Simulation summary

LaCrSe3 [Cmcm] by r²SCAN => magnetization M 0.60 Bohr magnetons per atom
monoclinic Br4Cl4N3P3 [Cm] by r²SCAN+D4 => ρ_calc 2.71 g/cm3, E_hull (compound itself excluded from the hull) 53 meV atom⁻¹
rhombohedral MnO3Rh [R3] by r²SCAN+U => magnetization M 0.80 Bohr magnetons per atom
monoclinic H6K3Nb [P21/c] by r²SCAN => ρ_calc 2.06 g/cm3, E_hull (compound itself excluded from the hull) 133 meV atom⁻¹, E_coh 2.45 eV atom⁻¹
monoclinic MnNaNi2O6 [C2] by r²SCAN+U => magnetization M 0.00 Bohr magnetons per atom
tetragonal BiCl4La3O4 [P4mm] by r²SCAN+D3 => calculated smallest direct gap 4.73 eV
trigonal AsCsO6Te [P312] by HSE => calculated smallest direct gap 5.17 eV
orthorhombic CrSbSe3 (chromium antimony triselenide) [Pnma] by r²SCAN => exchange splitting of the conduction band minimum 0.37 eV
beta-BiI [C2/m] by r²SCAN+D4 => V/N 41.5 Å3/atom; vs measured: volume 39.78 Å³/atom (diffraction)
hexagonal BiGd3In3Ir2 [P-6] by r²SCAN => magnetization M 2.41 Bohr magnetons per atom
hexagonal GeI2 (germanium(II) iodide) [P63mc] by r²SCAN+rVV10 => formation energy per atom -0.31 eV atom⁻¹; vs measured: GeI2 (P-3m1): formation enthalpy -77.83 kJ/mol, or -0.2689 eV/atom (powder, 298 K, solution calorimetry)
rhombohedral As2C3V5 [R-3m] by GGA-PBE => magnetization M 0.00 Bohr magnetons per atom
TiTc2Mn [Fm-3m] by r²SCAN => ρ_calc 8.81 g/cm3, E_hull (compound itself excluded from the hull) 104 meV atom⁻¹, E_coh 5.33 eV atom⁻¹, Fermi-level density of states 0.81 per eV per atom
orthorhombic BaTaO2N (BTON) [Pmma], non-spin-polarized by GGA-PBE => ρ_calc 8.57 g/cm3, E_coh 6.67 eV atom⁻¹
ZrFe5Pt4 [P4/m] by r²SCAN => ρ_calc 13.23 g/cm3, E_hull (compound itself excluded from the hull) 119 meV atom⁻¹, E_coh 5.60 eV atom⁻¹, Fermi-level density of states 0.79 per eV per atom
Mg2Au3Ga [P-3m1] by GGA-PBE => V/N 17.8 Å3/atom
tetragonal AlCuPo4Zn2 [I-42m] by HSE => calculated smallest direct gap 0.58 eV
VMo2Re [Immm] by r²SCAN => bulk modulus B 284 GPa
cubic Laves phase Rh2Y by GGA-PBE => magnetization M 0.00 Bohr magnetons per atom
trigonal Be2O8P2Sr [P-3] by r²SCAN => ρ_calc 3.24 g/cm3, E_hull (compound itself excluded from the hull) 140 meV atom⁻¹, E_coh 5.78 eV atom⁻¹; vs measured: Be2O8P2Sr (strontiohurlbutite, P21/c): density 3.244 g/cm³ (calculated from X-ray cell, X-ray diffraction)
hexagonal AgBaSb [P63/mmc] by HSEsol => calculated energy band gap 0.44 eV
zinc-blende CuCl [F-43m] by DD-r²SCANH with spin-orbit coupling => Eg^dir − Eg (DD-r2SCANH) 0.00 eV
orthorhombic F23Mn12 [Imm2] by r²SCAN+rVV10 => ρ_calc 4.00 g/cm3, E_hull (compound itself excluded from the hull) 46 meV atom⁻¹, E_coh 4.59 eV atom⁻¹
La3Al [Pm-3m] by isotropic Eliashberg theory in PBEsol => isotropic Eliashberg Tc 10.4 K; vs measured: superconducting temperature 6.06 K (roughly, by heat capacity, on a single crystal)
triclinic Al2Ba2Fe2H13 [P1] by r²SCAN => V/N 9.8 Å3/atom
orthorhombic BeGeN2 [Pmc21] by HSE => calculated energy band gap 4.81 eV; vs measured: band gap 4.9 eV (powder, diffuse reflectance)
monoclinic O7SSi2 [C2] by r²SCAN0 => calculated smallest direct gap 9.16 eV, ρ_calc 2.58 g/cm3, E_hull (compound itself excluded from the hull) -31 meV atom⁻¹
rhombohedral AcCuO2 [R-3m] by r²SCAN+rVV10 => magnetization M 0.00 Bohr magnetons per atom
ZrCoSn [P-62m] by GGA-PBE => ρ_calc 8.40 g/cm3, E_hull (compound itself excluded from the hull) 5 meV atom⁻¹, E_coh 5.27 eV atom⁻¹, Fermi-level density of states 0.32 per eV per atom
cubic Hg (quicksilver) [P4132] by r²SCAN => formation energy per atom 0.00 eV atom⁻¹
CsMgBr3 [P63/mmc] by r²SCAN => formation energy per atom -1.90 eV atom⁻¹
3R-silver cobaltite by r²SCAN => bulk modulus B 188 GPa